Computed values

Q: What does DFT (PBEsol) give for orthorhombic Ba4O2TeSe [#38]?
A: The strong-absorption onset (α = 10 μm⁻¹) is 3.020 eV, the optical reflectivity at a wavelength of 589 nm is 20.31 %, the refractive index n (λ = 589 nm) is 2.639, the 589 nm extinction coefficient is 0.056, the refractive index n (λ = 193 nm) is 1.608 and the 193 nm extinction coefficient is 1.363.

Q: What does PBEsol+SOC give for trigonal CoSb2O6 [#162]?
A: The magnetic moment is 0.33 Bohr magnetons per atom.

Task: estimate the SevenNet-l3i5 (machine-learned potential) result for tetragonal Cs2PbF2I4 [#139] (remark: doubtful: it relaxed to a cell whose proportions differ from the given one's by over 8%).
Answer: formation energy per atom -1.44 eV atom⁻¹

Task: estimate the DFT (PBEsol) result for Y2Ru2O7 pyrochlore ((001) biaxial strain, ε = -3%).
Answer: density of states within about 0.4 eV of the Fermi energy 0.679 states/eV per atom, electron spin polarization in an energy window around E_F -11.51 % and largest single-site spin moment (m_max) 0.258 μB
Measurements on unstrained Y2Ru2O7 (cubic pyrochlore, Fd-3m) find an ordered moment of 1.36 μB (for Ru, neutron powder diffraction).

Q: What does r2SCAN meta-GGA give for orthorhombic La-Ni compound LaNi [#63] ((001) biaxial strain, ε = +1%)?
A: The calculated band gap is 0.00 eV.
Experimentally, unstrained LaNi (Cmcm) has a band gap of 0 eV (a metal, no gap).

Q: What does DFT (PBEsol) give for tetragonal Sr2Ti2Sb2OF2 [#139]?
A: The density of states within about 0.2 eV of the Fermi energy is 0.403 states/eV per atom.

Q: What does r²SCAN+rVV10 give for monoclinic manganese ruthenium iodide (MnRuI6) [#12]?
A: The mean bond length between the I site and its 2 nearest neighbours is 2.782 Å.

Task: estimate the r2SCAN meta-GGA result for hexagonal Sn-Ni compound SnNi5 [#189] (remark: doubtful).
Answer: formation energy per atom -0.03 eV atom⁻¹

Task: estimate the DFT (PBEsol) result for TaCo2Al [Fm-3m] (-1% biaxial strain in the (001) plane).
Answer: density 10.64 g/cm³, average nearest-neighbour interatomic distance 2.547 Å, shortest Co–X distance (X in the first shell) 2.547 Å, distance from cobalt to the furthest atom in its first coordination sphere 2.547 Å and ε_⊥ (normal to the (001) plane) 1.099 %

Q: What does vdW-DF-cx give for hexagonal La-Cu-Pb compound LaCuPb [#186]?
A: The density of states within about 0.2 eV of the Fermi energy is 0.218 states/eV per atom.

Q: What does TM give for tetragonal Sc-Fe-Tl-Sn compound Sc2FeTl4Sn2 [#139] (remark: doubtful: the cell isn't fully relaxed)?
A: The magnetic moment is 0.18 Bohr magnetons per atom.

Task: estimate the WC result for hexagonal lanthanum copper germanide (LaCuGe) [#187] (+1.5% biaxial (0001) strain at constant perpendicular cell length) (remark: without LO-TO splitting).
Answer: highest phonon wavenumber at q = 0 (without LO–TO splitting) 222 cm^-1

Q: What does HSE06 hybrid DFT give for LaTlS2 [P2/m] (P2/m order with 67% unlike pairs)?
A: The calculated band gap is 0.00 eV.

Q: What does r2SCAN meta-GGA give for cubic Cu3AsS4 [#215] ((111) biaxial strain, ε = -2%)?
A: The average volume per atom is 17.7 Å^3/atom.
Experiment gives unstrained Cu3AsS4 (Pmn21) a volume of 18.46 Å³/atom (diffraction).

Q: What does DFT-LDA give for monoclinic magnesium copper zinc oxide (MgCu2ZnO4) [#5] (remark: doubtful)?
A: The magnetic moment is 0.00 Bohr magnetons per atom.

Task: estimate the r2SCAN meta-GGA result for Hf3Ge2 [P4/mbm] (+4.5% shear strain between [001] and [110]).
Answer: density of states within about 0.2 eV of the Fermi energy 0.612 states/eV per atom, energy difference ΔE with respect to the unstrained lattice 12.94 meV/atom and shear stress 4.906 GPa

Q: What does SCAN give for orthorhombic cadmium cobalt fluoride (CdCoF5) [#71] (AFM stacking of FM (110) layers)?
A: The magnetic moment is 0.00 Bohr magnetons per atom.

Q: What does r2SCAN meta-GGA give for CoCu3Sn4 [P-3m1]?
A: The calculated band gap is 0.00 eV.

Task: estimate the BEEF-vdW result for monoclinic Ba-Pt-Li compound Ba4PtLi [#12].
Answer: formation energy per atom -0.28 eV atom⁻¹

Task: estimate the rVV10 result for tetragonal calcium lanthanum indium silicide (Ca2LaInSi) [#107].
Answer: density of states within about 0.2 eV of the Fermi energy 1.038 states/eV per atom

Task: estimate the WC result for orthorhombic La-Pd-Cu compound La3Pd4Cu4 [#71] (+1.5% uniaxial deformation along [100]).
Answer: density of states within about 0.4 eV of the Fermi energy 0.453 states/eV per atom

Task: estimate the HSE06 hybrid DFT result for hexagonal Na3Ba3Sb2Bi [#189].
Answer: average volume per atom 35.9 Å^3/atom

Task: estimate the v2-sregTM result for D022 NbAl3 [I4/mmm] (+2% biaxial strain in the (110) plane).
Answer: density of states within about 0.2 eV of the Fermi energy 0.167 states/eV per atom and ⟨v_F⟩ 2.819 10⁵ m/s

Task: estimate the DFT (PBEsol) result for orthorhombic strontium manganese iridium arsenide (SrMnIrAs2) [#22] (-0.8% uniaxial deformation along [001]).
Answer: distance from iridium to the furthest atom in its first coordination sphere 2.435 Å and mean ε_trans 0.264 %